Computed values

## Nb5W4Co (space group P4/mmm), +3% biaxial strain in the (100) plane
GGA-PBEsol results
remark: not the ground state; doubtful
calculated band gap: 0.00 eV

## Sc4As3S (space group Cmmm, #65)
GGA-PBEsol results
formation energy: -1.59 eV per atom

## Gadox (gadolinium oxysulfide), +2.25% isotropic strain within the (11-20) plane
CHGNet 0.3.0 (machine-learned potential) results
volume: 17.7 Å³ per atom
experimental value: unstrained Gd2O2S (P-3m1): volume = 17.15 Å³/atom (293 K, diffraction)

## AsOF (space group Cc, #9)
rVV10 results
electron effective mass: 0.75 electron masses

## In3AlSbP2As (space group Ima2, #46), +2% (001) biaxial strain, out-of-plane dimension fixed
PBE0 results
calculated band gap: 1.27 eV

## MnCo7 (space group Fm-3m, #225), +1% isotropic strain within the (110) plane
GGA-PBEsol results
volume: 10.7 Å³ per atom

## LiNbO3-type zinc metagermanate
r²SCAN results
electron effective mass: 0.25 electron masses

## CsAlTe2 (space group C2/c, #15)
PBEsol+D3(BJ) results
hole mass (harmonic mean over directions): 0.964 m_e